First-principles data

1. SrTiO₃ [P4/mbm], H substitutional on O (H_{O}) (site 2 of 2), site fraction 1/18: vdW-DF-C09 (remark: doubtful: it includes the strain energy of another functional's geometry) substitution energy 4.47 eV
2. body-centered tetragonal In: PET-OMAD-S (machine-learned potential) (remark: doubtful: it relaxed to a cell whose proportions differ from the given one's by over 8%) volume 25.6 Å³ per atom; vs measured: volume 25.49 Å³/atom (diffraction)
3. PbGe₇ [P3m1], neutral missing Ge atom (v_{Ge}) (site 2 of 7), 32-site supercell, μ_Pb at the Pb-rich limit: PET-OMAD-S (machine-learned potential) formation energy 1.96 eV
4. GeTiO₄ [P4̄2₁m]: r²SCAN lattice constant a 4.496 Å, lattice constant c 5.884 Å
5. rhombohedral BiAlO₃, (112̄0) facet, t_film = 5.4 Å: GGA-PBE ionization energy 5.09 eV
6. Al4PAs2Sb [R3m]: GGA-PBEsol (remark: without LO-TO splitting) highest zone-center phonon 422 cm⁻¹
7. Ba₂BiSbO₄Cl₂ [Amm2]: HSE03 calculated band gap 3.89 eV
8. CsTaTe₃ [P6₃/mmc]: LAK density of states within about 0.4 eV of the Fermi level 0.322 states/eV per atom
9. Sr₂Ba₂IrRhO₈ [Amm2]: GGA-PBEsol formation energy -2.03 eV per atom
10. NbCo2 [Fd-3m], neutral Nb-on-Co antisite, 24-atom cell: GGA-PBEsol density of states within about 0.4 eV of the Fermi level 1.380 states/eV per atom
11. Ga3Al2PSb3As [Cm]: GGA-PBE (remark: doubtful: the gap is so narrow that the bands may be inverted) electron effective mass 0.04 electron masses
12. AlB2-type TiB₂: GGA-PBEsol resistivity times mean free path, ρλ (along c) 27.58 10⁻¹⁶ Ω m²
13. Ge2Si [P3m1], neutral Si-on-Ge antisite (next to 3 Ge and 1 Si), under +4.5% of biaxial strain in the (0001) plane ({111} on the underlying cubic axes), 24-atom cell, Ge-rich: PET-OMAD-S (machine-learned potential) formation energy -0.09 eV
14. TiIrO₄ [P2₁/c]: GGA-PBEsol volume 9.6 Å³ per atom
15. HfZrS₄ [C2/m], free-standing 2D crystal, 2L: r²SCAN+D3(BJ) ionization energy 6.73 eV
16. SnSiO₄ [Cmmm], (010) facet, t_film = 9.7 Å: GGA-PBEsol electron affinity 5.66 eV